DFT results

Calculations on HfTe5 (hafnium pentatelluride) (Cmcm) with PBE+D3(BJ) yield a length of lattice vector a of 3.957 Å, a lattice parameter b of 14.31 Å, a unit cell dimension c of 13.61 Å, a ρ of 7.035 g/cm^3 and an average nearest-neighbor distance of 2.891 Å. Experiment gives it a = 3.971, b = 14.499, c = 13.729 Å (295 K, powder diffraction, on the paper's own axes) and a density of 6.806 g/cm³ (298 K, pycnometry). With GGA-PBEsol, we obtain for CuZn2GaS4 (I-42m) a lowest zone-center optical phonon frequency (negative if imaginary) of 87.62 cm^-1, a mean electronic dielectric constant ε∞ of 7.181 and a directionally averaged long-wavelength refractive index of 2.680. Calculations on ZnN4H8Br2 (C2/m) (+2% biaxial strain in the (001) plane, other dimensions held) with r2SCAN meta-GGA yield a strain energy per atom of 0.915 meV/atom and a mean biaxial stress (tension positive) of 0.961 GPa. With GGA-PBE, we obtain for NbCr2RuCN (Pm) (under biaxial strain of +1% in the (001) plane) a density of electronic states g(E) within roughly 0.4 eV on either side of the Fermi level of 0.699 states/eV per atom, a strain energy per atom of 2.851 meV/atom and a mean biaxial stress (tension positive) of 4.002 GPa. Calculations on Nb2HfCN2 (I4/mmm) with GGA-PBEsol yield a formation enthalpy of -1.20 eV atom⁻¹. With GGA-PBE, we obtain for WMo (Cmmm) (under biaxial strain of +2% in the (001) plane) a mean atomic volume of 16.3 Å3/atom. With CHGNet 0.3.0 (machine-learned potential), we obtain for PbB2GeO6 (R-3) (under biaxial strain of -0.5% in the (0001) plane) a strain energy per atom of 0.458 meV/atom and a mean biaxial stress (tension positive) of -1.326 GPa. With r2SCAN meta-GGA, we obtain for SnGe6C (P3m1) (uniaxial strain ∥ [0001]: +1%) a length of lattice vector a of 3.891 Å, a unit cell dimension c of 12.98 Å, a ρ of 5.529 g/cm^3, an average nearest-neighbor distance of 2.305 Å, a min. Ge–1NN distance of 2.007 Å and a longest Ge bond length in the first coordination shell of 2.689 Å. Calculations on TaN (tantalum nitride) (P-62m) (under biaxial strain of +3% in the (0001) plane) with PET-OMAD-S (machine-learned potential) yield a mean atomic volume of 11.8 Å3/atom. Measurements on unstrained TaN (P-62m) find a volume of 11.34 Å³/atom (diffraction). Calculations on AlB3N4 (Pmm2) with vdW-DF (remark: doubtful: it includes the strain energy of another functional's geometry) yield a formation enthalpy of -1.08 eV atom⁻¹. With HSE06 hybrid DFT, we obtain for zincblende cadmium sulfide (F-43m) a calculated minimum vertical band gap of 2.213 eV. In the lab, CdS (F-43m) shows a band gap of 2.4 eV (zincblende, 300 K, direct). With rev-vdW-DF2, we obtain for HfZr2NbO8 (Pmm2) a calculated band gap Eg of 0.00 eV. With GGA-PBEsol, we obtain for InGa3As2Sb2 (Pm) ((001)-plane biaxial strain: -3%, cell clamped out of plane) a strain energy per atom of 22.60 meV/atom and a mean biaxial stress (tension positive) of -4.673 GPa. Calculations on SrCaHfNbO6 (I-4) with MACE-MPA-0 (machine-learned potential) yield a lowest zone-center optical phonon frequency (negative if imaginary) of -113.7 cm^-1. With SCAN, we obtain for cubic NdNiO3 (remark: not the ground state) a density of electronic states g(E) within roughly 0.4 eV on either side of the Fermi level of 1.065 states/eV per atom and a max. atomic spin moment ms of 2.740 Bohr magnetons. Experiment gives NdNiO3 (perovskite, Pnma) an ordered moment of 2 μB (for Nd, 0.2 K, large-moment Nd site). With MACE-MPA-0 (machine-learned potential), we obtain for CrTiN2 (P4/mmm) a G_VRH of 87.06 GPa, a Young's modulus E in the Hill approximation of 229.4 GPa, a C11 of 298.7 GPa, a C12 of 174.0 GPa, a C13 of 123.8 GPa and a C33 of 460.3 GPa. With PET-OMat-S (machine-learned potential), we obtain for β-NaFeO2-type zinc germanium nitride an energy relative to the P21/c phase of -69.98 meV/atom. Calculations on rocksalt zirconium nitride (under biaxial strain of -1% in the (001) plane) with PET-MAD-S 1.6 (machine-learned potential) (remark: without LO-TO splitting) yield a highest Γ-point phonon frequency of 499 cm^-1. With GGA-PBEsol, we obtain for BeS2 (Cccm) (under biaxial strain of +1.5% in the (001) plane) a hole eff. mass (directional harmonic avg.) of 0.251 m_e, a strain energy per atom of 3.158 meV/atom and a mean biaxial stress (tension positive) of 1.629 GPa. With GGA-PBE, we obtain for YPtBi (F-43m) a mean atomic volume of 25.5 Å3/atom. With PET-MAD-S 1.6 (machine-learned potential), we obtain for AuInSe2 (P3m1) a formation enthalpy of -0.33 eV atom⁻¹. With r2SCAN meta-GGA, we obtain for ZrGeO4 (zirconium germanate) (Pmn21) (under biaxial strain of +1.5% in the (100) plane) a longest Zr bond length in the first coordination shell of 2.174 Å and a strain perpendicular to the (100) plane of -1.043 %. Calculations on ScPb2TaO6 (Amm2) (+2% biaxial strain in the (001) plane, other dimensions held) with r2SCAN meta-GGA yield a strain energy per atom of 10.51 meV/atom and a mean biaxial stress (tension positive) of 5.779 GPa. With GGA-PBEsol, we obtain for TaNbC2 (P3m1) (fixed TaNbN2 cell) a density of electronic states g(E) within roughly 0.2 eV on either side of the Fermi level of 0.648 states/eV per atom and a ⟨vF⟩ of 3.971 10⁵ m/s.